Computed values

MACE-MPA-0 (machine-learned potential) run on ScCu3In2O6(010) surface in C2/m, slab thickness = 14.8 Å finished: surface energy σ = 0.9 J m-2
r²SCAN run on MgCoO2 in Pmn21, V(Co)^{0} defect, calculated in a cell of 32 atoms (remark: not the ground state) finished: total spin magnetic moment of the cell = 23 μB, maximum local spin moment = 2.576 μB
GGA-PBEsol run on rutile tungsten dioxide(110) surface, slab thickness = 7.0 Å finished: electron work function = 5.4 eV; vs experimental value: WO2 (P21/c): work function 4.95 eV
GGA-PBE run on lutetium tantalate in P2/c finished: average distance from Ta to its 6 nearest neighbors = 2.023 Å
MACE-MPA-0 (machine-learned potential) run on InAl5 in P2/m finished: V/N = 18 Å3/atom
GGA-PBEsol run on sodium nitrite(100) surface in Imm2, slab thickness = 3.5 Å finished: computed lowest direct bandgap = 2.965 eV; vs experimental value: bulk NaNO2 (Imm2): optical gap 3.22 eV (77 K, optical absorption onset)
GGA-PBE run on SnGe2SiO8 in Pmmm finished: average distance from Sn to its 6 nearest neighbors = 2.010 Å
GGA-PBE run on C15 ZrZn2 in Fd-3m, neutral Zr vacancy, 24-atom cell finished: average displacement of first-nearest-neighbor atoms away from the defect site = -0.023 Å, largest displacement magnitude among host-lattice atoms = 0.207 Å
LDA run on Mo2S2SeTe in P3m1, P(Te) defect, substituted fraction x = 1/4 (remark: doubtful) finished: total spin magnetic moment of the cell = 0.000 μB, maximum local spin moment = 0.000 μB
GGA-PBEsol run on In6Ga2Se3S5, sheet (remark: doubtful) finished: ionization energy = 6.3 eV
r2SCAN+rVV10 run on Cu2CdSnTe2S2 in Fmm2 finished: heat of formation = -0.4 eV per atom
r²SCAN run on CaMg2Bi2 in P-3m1, Sb(Bi) defect, substituted fraction x = 1/12 finished: cell length a = 4.739 Å, c-axis length = 7.693 Å, avg. dopant–NN distance (7 neighbors) = 3.061 Å, relative change in volume per atom = -0.471 %
HSE06@PBE run on MoSeTe, Te(Se)^{0} defect in a sheet, calculated in a cell of 36 atoms finished: computed largest spacing between adjacent energy levels near the Fermi level = 1.772 eV, computed gap between the highest occupied and lowest unoccupied levels = 1.772 eV
GGA-PBE run on tetragonal CsAuBr3 (remark: doubtful) finished: computed gap between the highest occupied and lowest unoccupied levels = 0.648 eV
GGA-PBEsol run on TaNb3C4 in P-6m2, Sb(Nb) defect (site 2 of 2), substituted fraction x = 1/12 finished: electronic density of states near the Fermi level (within about 0.4 eV) = 0.347 states/eV per atom
GGA-PBEsol run on LiNa2CuSe2 in P-6m2, Br(Se) defect (next to 3 Cu), substituted fraction x = 1/18 finished: cell length a = 4.184 Å, c-axis length = 7.927 Å, avg. dopant–NN distance (3 neighbors) = 2.673 Å, relative change in volume per atom = 2.000 %